r2SCAN predicts that CoPtGa2Te6 [P21/m, #11] has a calculated bandgap energy of 0.00 eV.

r2SCAN+rVV10 gives V3Te2Se [Cmcm, #63] a largest atom-resolved magnetic moment of 2.50 Bohr magnetons and an energy gain of the FM state over the most stable alternative spin configuration of -198 meV per magnetic atom.

r2SCAN gives Na2W4O13 [P-1, #2] a density ρ of 6.80 g/cm^3, an energy above the convex hull of competing phases of 73 meV/atom and a cohesion energy of 5.98 eV per atom.

r2SCAN gives Rh3V2O10 [P21/c, #14] a heat of formation of -1.65 eV per atom.

r2SCAN gives CuPt2ScO6 [P-1] a heat of formation of -1.43 eV per atom.

r2SCAN predicts that Hf3O4H4 [P21/m, #11] has a shear modulus G of 107 GPa and a Young's modulus (Y) of 272 GPa.

r2SCAN predicts that Sc2Co2Ru2SnSb [P4mm, #99] has a heat of formation of -0.50 eV per atom.

r2SCAN predicts that SrZrO3 [R-3m] has a bulk modulus B0 of 28 GPa. In the lab, SrZrO3 (Pnma) shows a bulk modulus of 157 GPa (powder, quoted from McKnight et al. and Knight and Bull).

r2SCAN gives PtGe3 [P-3m1, #164] a density ρ of 8.67 g/cm^3, an energy above the convex hull of competing phases of 39 meV/atom, a cohesion energy of 4.55 eV per atom and an electronic DOS g(EF) of 0.20 per eV per atom.

r2SCAN+rVV10 predicts that BiInWSe5 [Pca21, #29] (remark: the magnetic order is undecided) has a total magnetic moment per atom of 0.25 μ_B/atom.

PBEsol gives Pd12GeSi5 [P-62m, #189] a density ρ of 9.81 g/cm^3, an energy above the convex hull of competing phases of 1 meV/atom and an electronic DOS g(EF) of 0.18 per eV per atom.

r2SCAN predicts that Fe4Ru3Ga [R-3m, #166] has a volume of 12.9 Å3/atom.